{"compound": "Zn2PdTi", "space_group": "P4/mmm, No. 123", "system": "(100) biaxial strain, ε = +0.8%", "method": "MACE-MPA-0 (machine-learned potential)", "average volume per atom [Å3/atom]": 15.2}
{"compound": "Ni2Co3Si10", "space_group": "C2/m, No. 12", "system": "uniaxial [001] strain of +2%", "method": "GFN1-xTB (tight binding)", "average volume per atom [Å3/atom]": 14.2}
{"compound": "CrK2F5", "space_group": "C2/m, No. 12", "method": "PBE+U", "average volume per atom [Å3/atom]": 15.9}
{"compound": "Au3RbS2", "space_group": "C2/m, No. 12", "method": "PET-MAD-S 1.6 (machine-learned potential)", "average volume per atom [Å3/atom]": 28.4}
{"compound": "In3GaYN5", "space_group": "R3m", "method": "PET-OMat-S (machine-learned potential)", "average volume per atom [Å3/atom]": 15.7}
{"compound": "SnAuLu", "space_group": "P6_3mc, No. 186", "system": "at 4.5 GPa", "experiment": "SnAuLu (F-43m) at ambient pressure: volume 23.58 Å³/atom (diffraction)", "method": "MACE-MPA-0 (machine-learned potential)", "average volume per atom [Å3/atom]": 21.7}
{"compound": "Bi2Se", "space_group": "P-3m1, No. 164", "method": "DFT-PBE", "average volume per atom [Å3/atom]": 31.8}
{"compound": "Lu", "space_group": "P6_3/mmc, No. 194", "experiment": "volume 29.69 Å³/atom (diffraction)", "method": "DFT-PBEsol", "average volume per atom [Å3/atom]": 27.5}
{"compound": "TaTiN2", "space_group": "R-3m, No. 166", "method": "DFT-PBEsol", "average volume per atom [Å3/atom]": 9.9}
{"compound": "MoLaNaO5", "space_group": "P4/nmm, No. 129", "system": "at 3 GPa", "method": "DFT-PBEsol", "average volume per atom [Å3/atom]": 14.5}
{"compound": "WHfGeSiO8", "space_group": "P-1, No. 2", "method": "PET-MAD-S 1.6 (machine-learned potential)", "average volume per atom [Å3/atom]": 10.1}
{"compound": "Na2HPO4", "space_group": "P21", "system": "-1% uniaxial strain along [010]", "method": "DFT-PBEsol", "average volume per atom [Å3/atom]": 11.4}
{"compound": "Al2GaAsSb2", "space_group": "Imm2, No. 44", "system": "at 6 GPa", "method": "DFT (LDA)", "average volume per atom [Å3/atom]": 24.1}
{"compound": "Al2Ag3Ni3", "space_group": "Pmm2, No. 25", "system": "(001) biaxial strain, ε = -1%", "method": "EAM (force field)", "average volume per atom [Å3/atom]": 15.0}
{"compound": "SrAl2TiO6", "space_group": "Imm2", "system": "-3% biaxial strain in the (010) plane", "method": "rigid-ion Morse (force field)", "average volume per atom [Å3/atom]": 10.1}
{"compound": "BiSbO2Te2", "space_group": "Cmmm, No. 65", "system": "at 3 GPa", "method": "PET-OMat-S (machine-learned potential)", "average volume per atom [Å3/atom]": 23.2}